Computed values

AgCuPdSn in Pmn2_1, #31
functional: DFT-PBEsol
volume: 16 Å³/atom

β-potassium bismuth disulfide
functional: DFT-r2SCAN
volume: 27 Å³/atom
expt.: volume 27.18 Å³/atom (293 K, diffraction)

NbAl12 in Im-3, #204
functional: PET-OMAD-S (machine-learned potential)
volume: 17 Å³/atom

ordered Ba0.5Sr0.5ZrO3 in I-42m, #121
functional: DFT-PBEsol
volume: 14 Å³/atom

Ru2ZnGe in P4/mmm, #123
functional: DFT-PBEsol
volume: 13 Å³/atom

ordered In0.25Al0.625Ga0.125 in Fmmm, #69
functional: PET-OMat-S (machine-learned potential)
volume: 20 Å³/atom

ordered Zn0.75Cd0.25Te0.5Se0.5 in Cmm2, #35
functional: Stillinger-Weber (force field)
volume: 27 Å³/atom

ordered Al0.5Ga0.5Sb0.25As0.75 in Cmm2, #35
functional: DFT-PBE
volume: 25 Å³/atom

ordered W0.5Mo0.5O3 in Pmm2, #25
functional: LDA+U
volume: 14 Å³/atom

CoAg in R-3m, #166
functional: DFT-PBEsol
volume: 14 Å³/atom

anatase hafnium(IV) oxide in I4_1/amd, #141
functional: MACE-MPA-0 (machine-learned potential)
volume: 14 Å³/atom
expt.: HfO2 (P21/c): volume 11.53 Å³/atom (diffraction)

iron palladium (FePd) in P6_3/mmc, #194
functional: SevenNet-0 (machine-learned potential)
volume: 14 Å³/atom

AgIn2 in P-3m1, #164
functional: MACE-MPA-0 (machine-learned potential)
volume: 24 Å³/atom
expt.: AgIn2 (I4/mcm): volume 22.17 Å³/atom (diffraction)

ordered In0.1Ga0.1Al0.8P in Pm, #6
functional: PET-OMat-S (machine-learned potential)
volume: 21 Å³/atom

Mg4ZnO5 in Immm
functional: SevenNet-0+D3(BJ) (machine-learned potential)
volume: 9 Å³/atom

D019 Ti3Ga in P63/mmc
functional: PET-OMAD-S (machine-learned potential)
volume: 16 Å³/atom
expt.: volume 16.54 Å³/atom (diffraction)

GaAl2As2P in P3m1, #156
functional: DFT-r2SCAN
volume: 22 Å³/atom

rock-salt hafnium(III) nitride
functional: DFT-PBEsol
volume: 11 Å³/atom
expt.: volume 11.53 Å³/atom (diffraction)

LiCaZr2Pt12 in I4/mmm
functional: PET-OMat-S (machine-learned potential)
volume: 16 Å³/atom

germanium(II) sulfide (GeS) in R3m, #160
functional: rev-vdW-DF2
volume: 21 Å³/atom
expt.: GeS (Pnma): volume 20.54 Å³/atom (diffraction)

PbSnSTe in R3m, #160
functional: SevenNet-l3i5 (machine-learned potential)
volume: 30 Å³/atom

B1 indium mononitride
functional: DFT-r2SCAN
volume: 13 Å³/atom
expt.: InN (P63mc): volume 15.39 Å³/atom (diffraction)

zinc-blende ZnO
functional: DFT-PBEsol
volume: 12 Å³/atom
expt.: ZnO (P63mc): volume 11.90 Å³/atom (298 K, diffraction)

SiWN2 in P3m1, #156
functional: MACE-MPA-0 (machine-learned potential)
volume: 10 Å³/atom

PbGe in F-43m, #216
functional: PET-OMAD-S (machine-learned potential)
volume: 32 Å³/atom

ordered In0.8Ga0.2As in Imm2, #44
functional: DFT-PBEsol
volume: 27 Å³/atom

LiYGa4 in P-6m2, #187
functional: SevenNet-0 (machine-learned potential)
volume: 19 Å³/atom
expt.: volume 18.48 Å³/atom (diffraction)

antifluorite diiridium phosphide
functional: PET-OMat-S (machine-learned potential)
volume: 15 Å³/atom
expt.: volume 14.19 Å³/atom (diffraction)

3R-calcium disilicide in R-3m, #166
functional: revPBE
volume: 23 Å³/atom
expt.: CaSi2 (P-3m1): volume 22.25 Å³/atom (diffraction)

Si5C3 in P-43m, #215
functional: revPBE
volume: 13 Å³/atom

AsGaSe2Te in Cm, #8
functional: PET-OMat-S+D3(BJ) (machine-learned potential)
volume: 23 Å³/atom

PdInSn2 in P-3m1, #164
functional: DFT-PBEsol
volume: 24 Å³/atom